CrBiF6 in R-3 by PBEsol -> largest spin moment on one atom 2.643 μB
fcc Ar in Fm-3m, +0.8% (111) biaxial strain by HSE06+BSE -> binding energy of the lowest direct exciton 2.484 eV, energy of the lowest bright exciton 7.694 eV, refractive index at 589 nm with excitons 1.392; vs observed: unstrained Ar (fcc, Fm-3m): exciton binding energy = 2.36 eV (Wannier series Rydberg, fitted for n >= 2); unstrained Ar (solid, Fm-3m): refractive index = 1.29 (20 K)
BiCuO2 in Pma2, at a pressure of 10 GPa by SevenNet-l3i5+D3(BJ) (machine-learned potential) -> volume 13 Å³/atom
Ca2MgHgBi4 in I-4m2 by r²SCAN -> formation energy -0.5 eV/atom
Pb2Ir in Fm-3m by HSE06 -> density of states within about 0.2 eV of the Fermi level 0.330 states/eV per atom, mean Fermi velocity 9.235 10⁵ m/s
RuLaK2O6 in Fm-3m by SCAN -> formation energy -2.0 eV/atom
Mg3GeZn3O7 in R3m, in the unit cell of Mg3CdZn3O7 by PBEsol (remark: doubtful: the gap is so narrow that the bands may be inverted) -> hole mass (harmonic mean over directions) 2.583 m_e
Co2Ti in I41/amd by SevenNet-l3i5 (machine-learned potential) -> volume 12 Å³/atom; vs observed: Co2Ti (Fd-3m): volume = 12.55 Å³/atom (diffraction)